Computed values

At the DFT-PBEsol level, ε-hafnium dihydride (space group I4/mmm) shows a density of states within about 0.2 eV of the Fermi level of 0.168 states/eV per atom, a mean Fermi velocity of 5.022 10⁵ m/s, a Drude plasma energy (mean over directions) of 4.050 eV, a Drude plasma energy (in the basal plane) of 4.004 eV, a Drude plasma energy (along c) of 4.141 eV and a resistivity times mean free path, ρλ (mean over directions) of 18.66 10⁻¹⁶ Ω m².
At the DFT-PBEsol level, SrCd (space group Pm-3m) (+2.25% [001]/[110] shear strain) shows a density of states within about 0.2 eV of the Fermi level of 0.683 states/eV per atom, a mean Fermi velocity of 5.744 10⁵ m/s, an energy relative to the unstrained cell of 1.072 meV/atom and a shear stress of 0.497 GPa.
According to DFT-PBE, fcc Ir (space group Fm-3m) (+3.6% uniaxial strain along [001], other dimensions held) has a density of states within about 0.2 eV of the Fermi level of 1.025 states/eV per atom, a mean Fermi velocity of 7.297 10⁵ m/s, a Drude plasma energy (mean over directions) of 10.07 eV, a Drude plasma energy (in the basal plane) of 10.01 eV, a Drude plasma energy (along c) of 10.18 eV and a resistivity times mean free path, ρλ (mean over directions) of 3.812 10⁻¹⁶ Ω m². Experimentally, Ir (Fm-3m) has a product of resistivity and mean free path of 3.8 10⁻¹⁶ Ω m² (film, 295 K, by Fuchs' model, Fuchs-Sondheimer fit of resistivity against thickness).
According to DFT (LDA), MgCNi3 (space group Pm-3m) (pressurized to 6 GPa) has a density of states within about 0.2 eV of the Fermi level of 0.833 states/eV per atom.
At the WC level, Ag (space group Fm-3m) (-2% biaxial strain in the (001) plane) shows a density of states within about 0.2 eV of the Fermi level of 0.258 states/eV per atom, a mean Fermi velocity of 14.50 10⁵ m/s, a Drude plasma energy (mean over directions) of 9.318 eV, a Drude plasma energy (in the basal plane) of 9.316 eV, a Drude plasma energy (along c) of 9.323 eV and a resistivity times mean free path, ρλ (mean over directions) of 8.420 10⁻¹⁶ Ω m². Experiment gives unstrained Ag (Fm-3m) a plasma energy of 9.2 eV (Drude plasma energy), a plasma energy of 8.9 eV (Drude fit to optical data) and a plasma energy of 9 eV.
According to DFT-PBE, LaCo2B2 (space group I4/mmm) has a density of states within about 0.2 eV of the Fermi level of 0.430 states/eV per atom.
At the DFT-PBE level, RuCuAl2 (space group P4/mmm) shows a density of states within about 0.2 eV of the Fermi level of 0.300 states/eV per atom and a mean Fermi velocity of 6.565 10⁵ m/s.
At the DFT-PBEsol level, AuAg2Sn (space group P-6m2) shows a density of states within about 0.2 eV of the Fermi level of 0.286 states/eV per atom, a mean Fermi velocity of 11.46 10⁵ m/s, a shear modulus (Hill average) of 14.08 GPa, a Young's modulus (Hill average) of 40.34 GPa, an elastic constant C11 of 118.9 GPa and an elastic constant C12 of 90.03 GPa.